Simulation summary

Within DFT-PBE, NbO8Ru3 (Cmmm) (at a pressure of 4 GPa) is found to have a volume of 10.8 Å³ per atom.

Ge2NbSi2Ti (C2) (+0.5% [100] uniaxial strain) was studied in DFT-PBEsol, where its volume equals 14.9 Å³ per atom.

Within DFT-PBEsol, NbSiC2 (P63mc) (at 5 GPa) is found to have a volume of 11.9 Å³ per atom.

antifluorite potassium telluride was studied in DFT (LDA), where its volume equals 41.0 Å³ per atom. Experimentally, it has a volume of 45.15 Å³/atom (diffraction).

Zr3TiO8 (P4/mmm) was studied in SevenNet-l3i5 (machine-learned potential), where its volume equals 10.9 Å³ per atom.

Within DFT (r2SCAN), LiAc4HgGe2 (R-3m) (+1% uniaxial strain along [0001]) is found to have a volume of 31.2 Å³ per atom.

Ag2Mg (C2/m) was studied in optB88-vdW, where its volume equals 18.7 Å³ per atom.

Within PET-MAD-S 1.6 (machine-learned potential), La2N2S2Zr (P-6m2) is found to have a volume of 20.5 Å³ per atom.

GaInO3 (R-3) (-0.8% [1-100] uniaxial strain) was studied in PET-OMat-S (machine-learned potential), where its volume equals 11.6 Å³ per atom. Measurements on unstrained GaInO3 (P63/mmc) find a volume of 11.42 Å³/atom (diffraction).

zinc-blende aluminum arsenide (under biaxial strain of +2% in the (111) plane) was studied in DFT-PBEsol, where its volume equals 23.6 Å³ per atom. Measurements on unstrained AlAs (F-43m) find a volume of 22.67 Å³/atom (diffraction).

Within PBE+U, K4MgMn3F12 (Im-3m) is found to have a volume of 14.9 Å³ per atom.

Within SevenNet-l3i5 (machine-learned potential), HfTiV2N4 (P2/m) is found to have a volume of 9.7 Å³ per atom.

CoMoRuTi3 (P4mm) (under biaxial strain of -0.5% in the (001) plane) was studied in MACE-MPA-0 (machine-learned potential), where its volume equals 14.5 Å³ per atom.

Ca3NP (Pm-3m) was studied in DFT-PBEsol, where its volume equals 20.4 Å³ per atom. Measurements on it find a volume of 21.16 Å³/atom (diffraction).

zinc-blende InP (F-43m) (-1% uniaxial strain along [111]) was studied in DFT-PBEsol, where its volume equals 25.3 Å³ per atom. In experiments on unstrained InP (F-43m), the volume is 25.41 Å³/atom (diffraction).

Within PET-OMat-S (machine-learned potential), BiInO3 (bismuth indate) (R32) is found to have a volume of 15.1 Å³ per atom. As measured, BiInO3 (Pna21) has a volume of 13.99 Å³/atom (diffraction).